DFT results

| compound | space group | system | method | G [GPa] | tensile modulus [GPa] | experimental value |
|---|---|---|---|---|---|---|
| Mo2NaO4 | Pnma, orthorhombic | - | r2SCAN+rVV10 | 110 | 274 | - |
| FeMgGe | P4/nmm, tetragonal | - | DFT-r2SCAN | 46 | 117 | - |
| BeV4GeC2 | P-6m2, hexagonal | - | DFT-r2SCAN | 123 | 300 | - |
| PbNi2Lu2 | P4/mbm, tetragonal | no spin | DFT-r2SCAN | 36 | 95 | - |
| TiMnBa2O6 | Fm-3m, cubic | - | r2SCAN+U | 119 | 291 | - |
| CaCu3V4O12 | Im-3 | - | DFT-r2SCAN | 124 | 316 | - |
| C40 chromium disilicide | - | - | DFT-r2SCAN | 176 | 416 | shear modulus 153.3 GPa (single crystal), Young's modulus 354.6 GPa |
| In3Au2MgLu3 | P-62m, hexagonal | - | DFT-r2SCAN | 42 | 108 | - |
| K3Sc3Ti2O10 | Cmcm | - | r2SCAN+rVV10 | 40 | 103 | - |
| Ta2NaRbO6 | P4/mmm, tetragonal | - | DFT-r2SCAN | 119.1 | 300 | - |
| GaNb4Ti5 | P4/mmm, tetragonal | - | DFT-PBE | 19 | 54 | - |
| Ni3MgB2 | P6222, hexagonal | - | DFT-PBE | 87 | 226 | - |